iridium triantimonide in Im-3, No. 204
functional: r2SCAN
calculated band gap E_g: 0.3 eV

ordered SnS1.25Se0.75 in Cm, No. 8
functional: LDA
calculated band gap E_g: 0.3 eV
experiment: SnS1.25Se0.75 (alloy, P-3m1): optical gap 1.71 eV (300 K, piezoreflectance)

PbSiGe2 in P-4m2, No. 115, with the lattice vectors of SnSiGe2
functional: SCAN
calculated band gap E_g: 0.0 eV

ordered MnGa0.5Al0.5Sn in P4mm, No. 99, spin polarisation off
functional: LAK
calculated band gap E_g: 0.0 eV

NaH in Fm-3m, +2.4% uniaxial strain along [001]
functional: PBE+D3(BJ)
calculated band gap E_g: 3.8 eV

Zn3S2Te in I-4m2, No. 119
functional: HSE03
calculated band gap E_g: 1.9 eV

Pb4Se3S in Pm-3m
functional: r2SCAN
calculated band gap E_g: 0.5 eV

gallium arsenide
functional: HSEsol
calculated band gap E_g: 0.9 eV
experiment: band gap 1.42 eV (zincblende, 297 K, earlier measurement quoted from literature)

InAl2P3 in P3m1, No. 156, with the lattice vectors of InAl2As3
functional: GW (G0W0 from PBE)
calculated band gap E_g: 1.9 eV

MoSeTe in P-3m1, No. 164, (0001)-plane biaxial strain: +3%
functional: GW (G0W0 from PBE)
remark: doubtful
calculated band gap E_g: 0.6 eV

ordered In1.5Al0.5O3 in R3, No. 146
functional: RPBE
calculated band gap E_g: 2.1 eV

Janus SnSSe in P3m1, -1.6% biaxial strain in the (0001) plane
functional: PBE+D3(BJ)
calculated band gap E_g: 0.7 eV
experiment: SnSSe (alloy, P-3m1): band gap 1.59 eV (nanostructure, diffuse reflectance)

LuAgOS in I-4m2, No. 119
functional: PBEsol
calculated band gap E_g: 0.0 eV

ordered Cd0.5Zn0.5Se in P3m1, No. 156
functional: PBEsol
calculated band gap E_g: 0.6 eV
experiment: Cd0.5Zn0.5Se (alloy, F-43m): band gap 2.1 eV (experimental value quoted from Adachi's 2009 compilation)

ordered In0.25Ga0.25Al0.5P in Cm, No. 8
functional: HSE06@PBE
calculated band gap E_g: 2.3 eV

PbSnO2, nanosheet, isotropic in-plane strain of +0.8%
functional: PBE0@PBE
calculated band gap E_g: 4.0 eV